Simulation summary

Within r²SCAN+D3(BJ)-ATM, a sheet of ZrSeTe (remark: doubtful: the gap is so narrow that the bands may be crossed or inverted) is found to have a calculated lowest direct band-gap energy E_dir of 0.681 eV.
Within PBE, Li2GaAlTe4 in No. 82 is found to have a calculated lowest direct band-gap energy E_dir of 1.937 eV.
Within PW91, monoclinic HfO2 ((001) in-plane biaxial strain of +1.5%, no out-of-plane cell relaxation) is found to have a calculated lowest direct band-gap energy E_dir of 3.989 eV. Experiment gives unstrained HfO2 (monoclinic, P21/c) a smallest direct gap of 5.61 eV (powder, 300 K, diffuse reflectance).
SrO in No. 225 (lattice fixed to that of BaO) was studied in GLLB-SC, where its calculated lowest direct band-gap energy E_dir equals 5.634 eV. Measurements on unstrained SrO (NaCl structure, Fm-3m) find a smallest direct gap of 5.79 eV (2 K, at X).